Calculated properties

ZnMg5S6 (Cmmm) / MACE-MPA-0 (machine-learned potential) / volume 17.6 Å³ per atom
CuFeTa2O7 (C2) / PBEsol / net moment 0.42 μB per atom
MoSeTe, sheet / HSE06 / calculated band gap 1.77 eV
CdCsF3 (Pm-3m), on the lattice of CsMgF3 / r2SCAN (remark: without LO-TO splitting) / top optical phonon 587 cm⁻¹
BiLiSeTe (Pmn21), +2% uniaxial strain along [001] / GLLB-SC / hole mass (harmonic mean over directions) 0.716 m_e
fluorite TiO2 / PBE+U (remark: doubtful: it includes the strain energy of another functional's geometry) / energy relative to the rutile structure 257.8 meV/atom
Gd2Mg2Sr3Sb6 (Pbam) / PBE+U / lattice constant a 12.34 Å / lattice constant b 14.91 Å / lattice constant c 4.566 Å
BaI2 (P-62m) / PBE+D3(BJ) / lowest optical phonon at the zone centre (negative if imaginary) 34.12 cm⁻¹ / mean electronic relative permittivity 4.530 / long-wavelength refractive index (mean over directions) 2.128 / birefringence (extraordinary less ordinary index) -0.036
Pd (Fm-3m) / PBE / elastic constant C44 64.72 GPa / Poisson's ratio (Hill average) 0.383 / longitudinal speed of sound in a polycrystal 4.436 km/s / transverse speed of sound in a polycrystal 1.934 km/s / elastic Debye temperature 262.1 K [experiment: C44 71.6 GPa (single crystal, 298 K), Poisson's ratio 0.39 (fcc, 298 K, annealed), longitudinal speed of sound 4.64 km/s (cubic, 0 K), transverse speed of sound 1.958 km/s (298 K, quasi-isotropic), Debye temperature 274 K (compiled low-temperature limit)]
cubic BaSnO3 (Pm-3m), +1.5% uniaxial strain along [110], other dimensions held / PET-OMat-S (machine-learned potential) / energy relative to the unstrained cell 2.478 meV/atom / uniaxial stress, positive in tension 3.564 GPa
LiGaF4 (P-43m) / PBEsol / shear modulus (Hill average) 11.73 GPa / Young's modulus (Hill average) 32.42 GPa / elastic constant C11 49.50 GPa / elastic constant C12 43.79 GPa / elastic constant C44 26.95 GPa
NiSO4 (Cmcm) / PBEsol / largest spin moment on one atom 1.621 μB [experiment: ordered moment 2.1 μB (CrVO4 type, for Ni, neutron diffraction)]